Calculated properties

[DFT (PBEsol)] Co2 Mn2 Ni1 Pd1 Pt2 in No. 12: computed bandgap energy = 0.00 eV
[r2SCAN+D3(BJ)] C1 F5 N1 S2 in No. 2: computed bandgap energy = 3.50 eV
[HSE06 hybrid DFT] Br2 Cd1 in No. 122: computed bandgap energy = 3.86 eV [experiment: Br2 Cd1 (R-3m): band gap 4.5 eV]
[DFT-LDA] C1 Co1 Sc1 in No. 131, nonmagnetic calculation: computed bandgap energy = 0.00 eV
[DFT-LDA] Al6 Ni1 Rh1 W4 in No. 164: computed bandgap energy = 0.00 eV
[DFT (PBEsol)] HfFePtSi2 in I-4m2, on the lattice of HfFeNiSi2: computed bandgap energy = 0.00 eV
[HSE12] BaCo2Si in P63/mmc, -1.2% biaxial strain in the (0001) plane: computed bandgap energy = 0.00 eV
[v2-sregTM] α-Ta2C in P-3m1, -4.5% biaxial strain in the (10-10) plane: computed bandgap energy = 0.00 eV [experiment: unstrained Ta2C (P-3m1): band gap 0 eV (a metal, no gap)]
[BEEF-vdW] Cd2 Cl12 Ir2 K1 Rb1 in No. 5, ε_[100] = +1%, uniaxial: computed bandgap energy = 2.21 eV
[r2SCAN+D3(BJ)] As2 Te1 Zn1 in No. 160, biaxial ε_∥ = +0.5%, (0001) plane: computed bandgap energy = 0.54 eV
[HSE06 hybrid DFT] Cd2ZnSe2Te in I-4m2: computed bandgap energy = 1.52 eV
[r2SCAN meta-GGA] InB5P3As3 in Cm, +4.5% shear strain between [100] and [010]: computed bandgap energy = 0.00 eV
[r2SCAN+D3(BJ)] Al5 As1 P2 Sb2 in No. 44: computed bandgap energy = 1.21 eV
[r2SCAN+rVV10] PdPtSi2S6 in Cm: computed bandgap energy = 1.38 eV
[r2SCAN50] As3 Ga6 In1 Sb4 in No. 160: computed bandgap energy = 1.31 eV
[WC] CaMg2S3 in Immm: computed bandgap energy = 2.95 eV
[HSE06 hybrid DFT] famatinite-type In₃GaAs₄: computed bandgap energy = 0.55 eV [experiment: In0.75Ga0.25As (alloy, F-43m): band gap 0.57 eV (12 K, band-to-band photoluminescence peak)]
[DFT (PBEsol)] Au1 Li1 Mn1 in No. 107: computed bandgap energy = 0.00 eV
[DFT-LDA] S1 Sc6 in No. 162: computed bandgap energy = 0.00 eV
[HSE06 hybrid DFT] Mg4 Ni1 Pt1 S8 in No. 12, ε_[100] = -0.8%, uniaxial: computed bandgap energy = 0.00 eV
[M06-SX] Co1 Sn1 in No. 221: computed bandgap energy = 0.00 eV [experiment: Co1 Sn1 (P6/mmm): band gap 0 eV (metallic, no gap)]
[rVV10] Al5 Ga1 In2 S4 Te4 in No. 8, biaxial ε_∥ = +2.4%, (100) plane (remark: doubtful: the gap is so narrow that the bands may be crossed or inverted): computed bandgap energy = 0.12 eV
[HSE06 hybrid DFT] C1 Ge6 Hf1 Si6 in No. 8 (remark: doubtful): computed bandgap energy = 0.29 eV
[r2SCAN+D3(BJ)] Hf1 Se4 Ta1 in No. 164, biaxial ε_∥ = +1.5%, (0001) plane: computed bandgap energy = 0.00 eV